First-principles data

Formula  Symmetry  System  Theory  Result  lab value
As2Pb2O7  Fd-3m, #227  -  SevenNet-0 (machine-learned potential)  minimum optical phonon frequency ω_min at the Γ point (imaginary modes negative) -124.7 1/cm  -
InNbS4  P-6m2  +2% uniaxial strain along [11-20]  optB86b-vdW  theoretical electronic band gap 0.00 eV  -
tetragonal PbTiO3  P4mm, #99  at a pressure of 16 GPa  r2SCAN meta-GGA  volume per atom 11.5 Å3/atom  PbTiO3 (P4mm) at ambient pressure: volume 12.62 Å³/atom (298 K, diffraction)
Cu3Au-type MnZn3  -  AFM stacking of FM (111) layers  GGA-PBEsol  density of states within about 0.4 eV of the Fermi energy 0.703 states/eV per atom; maximum local spin moment 2.756 μ_B  MnZn3 (α): ordered moment 2.5 μB (for Mn, neutron diffraction)